Simulation summary

crystal; symmetry; case; functional; remark; result; measured
Heusler VMn₂Al; -; -; PW91; doubtful: the average over energy may be far from the value at the Fermi level itself, and can even change the other way; electron spin polarization in an energy window around E_F -70.72 %; -
SnPS₃; -; point defect Pb_{Sn} in a sheet, site fraction 1/6; PBE; -; VBM depth below vacuum 5.81 eV; -
NbIrGe; Pnma; (010) surface, 7.8 Å film; PBE; -; electronic DOS in a window of about ±0.2 eV centered on the Fermi energy 0.837 states/eV per atom; -
ordered Hf₀.₅Zr₀.₅PI; Pm, no. 6; -; PBE+D3(BJ); -; atomic volume 26.2 Å³/atom; -
SrPd₂As₂; I4/mmm, no. 139; (100) surface plane, slab thickness = 8.9 Å; PBE+rVV10L; -; calculated electronic band gap 0.00 eV; bulk SrPd2As2 (ThCr2Si2 type, collapsed tetragonal, I4/mmm): band gap = 0 eV (a metal, no gap)
rutile MgF2; P42/mnm; (001) surface, 4.6 Å film; r2SCAN; -; VBM depth below vacuum 7.95 eV; -
ordered Mg₂AsBr₀.₅Cl₀.₅; P2/m, no. 10; -; PBE+D3; -; enthalpy of mixing ΔH_mix from the R-3m end members Mg₂AsBr and Mg₂AsCl 3.426 meV/atom; -
tetragonal AgInSe₂; -; (110) surface plane, slab thickness = 6.4 Å; r2SCAN; -; calculated minimum vertical band gap 1.736 eV; bulk AgInSe2 (I-42d): band gap = 1.24 eV (single crystal, 80 K, optical absorption edge)